Simulation summary

- lithium aluminum diselenide [Pna21, #33]: WC calculated bandgap 3.0 eV [observed: band gap = 3.6 eV (powder, optical band gap)]